DFT results

NiAgAl2 (space group Fm-3m) / DFT-HSE06 / ΔH_f -0.29 eV/atom
ordered Ga0.75Al0.25P0.25As0.75 (space group R3m), at 6 GPa / MACE-MPA-0 (machine-learned potential) / volume 21.3 Å³ per atom
antiperovskite Ca3SnO (space group Pm-3m), +1.5% biaxial strain in the (110) plane / PET-OMat-S+D3(BJ) (machine-learned potential) / energy relative to the unstrained structure 4.266 meV/atom / mean in-plane stress (negative in compression) 2.033 GPa
Ag2ScGaSSe3 (space group P1) / DFT-PBEsol / calculated E_gap 1.38 eV
ordered In0.5Ga0.5As0.25Sb0.25P0.5 (space group Pm), at 2 GPa / DFT-PBEsol (remark: doubtful: the gap is so narrow that the bands may be crossed or inverted) / calculated E_gap 0.05 eV
Au2AgZn (space group P4/mmm), at 9 GPa / DFT-r2SCAN (remark: doubtful: two programs disagree under PBEsol) / unit cell dimension c 7.136 Å
ordered Zn0.2Cd0.8S0.2Se0.8 (space group Imm2), +1.5% shear strain between [100] and [010] / MACE-MPA-0 (machine-learned potential) (remark: without LO-TO splitting) / highest Γ-point phonon frequency 256 1/cm
calcium orthosilicate (Ca2SiO4) (space group Fddd) / rigid-ion Morse (force field) / VRH shear modulus G 43.13 GPa / E_VRH 113.2 GPa / ν (Hill average) 0.312 / longitudinal acoustic velocity (polycrystalline average) 7.198 km/s / shear sound speed (polycrystalline) 3.760 km/s / Debye temperature from elastic constants 527.4 K; vs observed: Ca2SiO4 (phase not stated): Young's modulus 140 GPa
YZrPd2 (space group Amm2) / BEEF-vdW (remark: doubtful: it includes the strain energy of another functional's geometry) / ΔH_f -0.71 eV/atom
AsTaO4 (space group Cm) / TASK / calculated direct band gap 3.848 eV
ZnIn2S2Se2 (space group C2) / LAK (remark: doubtful: it includes the strain energy of another functional's geometry) / ΔH_f -0.87 eV/atom
Nb5In (space group P4/mmm), +3.6% biaxial strain in the (001) plane, other dimensions held / DFT-r2SCAN / ⟨d_NN⟩ 2.929 Å / shortest center-to-vertex distance in the In coordination polyhedron 3.030 Å / longest In–neighbour distance in the first coordination sphere 3.539 Å
HfRh (space group Pmma) / r2SCAN+SOC (remark: doubtful: it includes the strain energy of another functional's geometry) / ΔH_f -0.88 eV/atom; vs observed: HfRh (phase not stated): formation enthalpy -191.6 kJ/mol (calorimeter at 1400 K, high-temperature mixing calorimetry)
Sc3Se2S (space group Immm), +2% uniaxial strain along [001] / DFT-r2SCAN / longest Se–neighbour distance in the first coordination sphere 2.868 Å / strain averaged over the two transverse directions -0.580 %
scandium orthoniobate (ScNbO4) (space group C2/m) / DFT (LDA) / calculated direct band gap 3.734 eV; vs observed: ScNbO4 (P2/c): optical gap 4.8 eV (from a fit with excitons, not a Tauc plot, at room temperature, by diffuse reflectance, on a powder)
NaAgS (space group P4/nmm) / DFT-r2SCAN / volume 19.6 Å³ per atom